Within PBE+D3(BJ), CdPSbSn [R3m] is found to have a formation energy of 0.00 eV/atom.
N$_5$Ta$_8$ [Cmmm] was studied in optB86b-vdW, where its density of states within about 0.4 eV of the Fermi level equals 0.472 states/eV per atom.
Ag$_2$AlCo [P4/mmm] (P = 6 GPa) was studied in PET-OMAD-S (machine-learned potential), where its lowest optical phonon at the zone centre (negative if imaginary) equals 111.0 cm⁻¹.
anduoite (ruthenium diarsenide) was studied in PBE, where its calculated band gap equals 0.45 eV. In the lab, it shows a band gap of 0.69 eV (powder, temperature-dependent resistivity).
indium nitride was studied in PBE0, where its calculated band gap equals 1.39 eV. As measured, it has a band gap of 0.7 eV (300 K, direct).
Ag$_2$La [Imma] (under biaxial strain of +3% in the (010) plane) was studied in PBEsol+D3(BJ), where its density of states within about 0.2 eV of the Fermi level equals 0.896 states/eV per atom.
Within r2SCAN, Li$_4$N$_4$NbSc [P2/m] is found to have an electron effective mass of 0.61 m_e.
NbO$_5$W [I4mm] (P = 20 GPa) was studied in PBE, where its density of states within about 0.2 eV of the Fermi level equals 0.175 states/eV per atom.
Within optB86b-vdW, InGaS2 [P-6m2] is found to have an electron effective mass of 0.16 m_e.
Within r2SCAN, CN$_3$Nb$_4$ [C2/m] (C2/m site ordering) is found to have a density of states within about 0.4 eV of the Fermi level of 0.318 states/eV per atom.
zinc phosphide [Pn$\bar{3}$m] (fixed Zn$_3$As$_2$ cell) was studied in r2SCAN, where its mean distance to the nearest neighbour equals 2.536 Å and its mean distance from the P site to its 6 nearest neighbours equals 2.536 Å.
AgFe$_6$Ge$_4$ [R$\bar{3}$m] was studied in PBE, where its formation energy equals -0.02 eV/atom.